Calculated properties

## In$_{4}$P$_{3}$Sb in R3m
GFN1-xTB (tight binding) results
atomic volume: 28.2 Å³ per atom

## InGa$_{3}$As$_{4}$ in Pmm2, (010)-plane biaxial strain: -1%
PET-OMAD-S (machine-learned potential) results
atomic volume: 23.7 Å³ per atom

## AsCl2Br in P1, at 4 GPa
PET-OMat-S+D3(BJ) (machine-learned potential) results
atomic volume: 24.2 Å³ per atom

## TaNb3Ni2 in Amm2, -0.8% biaxial strain in the (100) plane
DFT-PBEsol results
atomic volume: 15.0 Å³ per atom

## Sr$_{2}$Li$_{2}$CoO$_{2}$S$_{2}$ in I4/mmm
DFT (r2SCAN) results
remark: doubtful: the cell isn't fully relaxed
atomic volume: 16.1 Å³ per atom

## AuSnSb2 in Cmmm
DFT (LDA) results
atomic volume: 24.7 Å³ per atom

## Sc$_{2}$InGaN$_{4}$ in C2/m
r²SCAN+SOC results
atomic volume: 11.2 Å³ per atom

## HfIr2Si2 in I4/mmm
r²SCAN+rVV10 results
atomic volume: 15.2 Å³ per atom

## Mg$_{2}$SnPbPAs$_{3}$ in P1
hybrid DFT (HSE06) results
atomic volume: 27.7 Å³ per atom

## In$_{4}$S$_{3}$ in R$\bar{3}$m
DFT (LDA) results
atomic volume: 22.4 Å³ per atom

## CaYPt$_{2}$ in P4/mmm
hybrid DFT (HSE06) results
atomic volume: 21.4 Å³ per atom

## L21 YAg$_{2}$In
HISS results
atomic volume: 21.2 Å³ per atom
experimental value: volume 20.66 Å³/atom (diffraction)

## HP-Bi$_{2}$O$_{3}$, (10$\bar{1}$0)-plane biaxial strain: -1.6%
DFT (r2SCAN) results
atomic volume: 15.7 Å³ per atom
experimental value: unstrained Bi2O3 (P-421c): volume 16.88 Å³/atom (diffraction)

## Ag$_{2}$AsS$_{3}$ in Imm2, (100)-plane biaxial strain: -3%
optB88-vdW results
atomic volume: 22.0 Å³ per atom

## AgCu in P6$_{3}$/mmc
hybrid DFT (HSE06) results
atomic volume: 17.2 Å³ per atom

## HfTaCSb in P$\bar{6}$m2
r²SCAN+D3(BJ)-ATM+SOC results
atomic volume: 16.3 Å³ per atom